1T-TiS2: calculated and measured properties

Debye temperature: experiment: 234 K (powder, calorimetric, from T^3 term, counting one atom per formula unit, low-temperature heat capacity) | calculated: r2SCAN+rVV10 379 K
Volume: experiment: 19.14 Å³/atom (diffraction) | calculated: vdW-DF-cx 18.34 Å³/atom; PBE0 22 Å³/atom; OFR2 19.34 Å³/atom; LDA 17.26 Å³/atom; PBEsol 18.28 Å³/atom; vdW-DF2 21.35 Å³/atom; revPBE+D3 17.19 Å³/atom; optB88-vdW 19.34 Å³/atom; HSE06 21.84 Å³/atom; PBE 22.09 Å³/atom; SCAN+rVV10 19.19 Å³/atom; rVV10 19.53 Å³/atom; r2SCAN 20.2 Å³/atom; r2SCAN+D4 19.48 Å³/atom
Density: experiment: 3.22 g/cm³ (approximate) | calculated: vdW-DF-cx 3.38 g/cm³; r2SCAN+rVV10 3.22 g/cm³; rev-vdW-DF2 3.3 g/cm³; optB86b-vdW 3.29 g/cm³; r2SCAN+D3(BJ) 3.261 g/cm³; vdW-DF3-opt2 3.34 g/cm³; r2SCAN+D4 3.18 g/cm³
Electron mass: experiment: 1.5 m_e (C6, single crystal, 9e+20 carriers per cm³, 298 K, n-type, Ti-rich) | calculated: r2SCAN+rVV10 0.65 m_e
Static dielectric constant: experiment: 80.1 (in the basal plane, lattice plus electronic part, without free carriers, infrared reflectivity) | calculated: r2SCAN and r2SCAN+rVV10 107
Thermal expansion at 300 K: experiment: 9.6 10⁻⁶/K (C6 (CdI2 type), along a, 298 K, near-stoichiometric, slightly Ti-rich); 19.4 10⁻⁶/K (C6, along c, 298 K, Ti1+xS2, x near 0) | calculated: r2SCAN+rVV10 21 10⁻⁶/K